According to LDA, intermetallic Ag$_5$NiSn$_2$ [Pmm2] has a bulk modulus of 125 GPa.

According to TPSS, scandium orthoaluminate [C2/c] (P = 12 GPa) has a hole mass (harmonic mean over directions) of 0.910 m_e.

At the HSE06 level, CdZn2S2Se [I-4m2] (+2% uniaxial strain along [100], other dimensions held) shows a calculated smallest direct gap of 2.380 eV.

At the PBEsol0 level, the indium gallium phosphide InGa$_4$P$_5$ [I$\bar{4}$] (lattice fixed to that of InGa$_4$As$_5$) shows a calculated band gap of 2.09 eV.

At the PBEsol level, TiPd3Si3Ge [Pm] shows a density of states within about 0.2 eV of the Fermi level of 0.517 states/eV per atom.

When GaAlO3 (alloy, R-3c) is measured, the band gap is 6.45 eV (film, XPS energy-loss onset). According to HSE06@PBE, the gallium aluminum oxide GaAlO$_3$ [I4/mcm] has a calculated band gap of 1.64 eV.

According to r2SCAN+rVV10, In$_2$SeS [P$\bar{6}$m2] (+2% biaxial strain parallel to (0001)) has a volume of 28.7 Å³/atom.

At the CHGNet 0.3.0+D3(BJ) (machine-learned potential) level, NaLi3Ta2Nb2O12 [Cm] shows a volume of 14.8 Å³/atom.

According to PBEsol, the lutetium ruthenium iron silicide Lu$_2$Ru$_3$Fe$_3$Si$_4$ [P2/m] has a formation energy of -0.65 eV/atom.

As measured, In0.5Ga0.5N (alloy, wurtzite, P63mc) has a band gap of 1.75 eV (film, 295 K, optical absorption). According to HSE06@PBE, InGaN2 [P63mc] (at 6 GPa) has a calculated band gap of 1.45 eV.

According to PBE, the zirconium hafnium titanium oxide ZrHfTi$_2$O$_8$ [P$\bar{1}$] has a lattice constant a of 4.782 Å, a lattice constant b of 5.662 Å, a lattice constant c of 5.677 Å, a density of 5.808 g/cm³, a mean distance to the nearest neighbour of 1.987 Å and a shortest distance from Ti to its first shell of neighbours of 1.953 Å.

According to optB86b-vdW, the indium gallium sulfide InGaS$_2$ [P$\bar{6}$m2] (remark: without LO-TO splitting) has a highest zone-center phonon of 330 cm-1.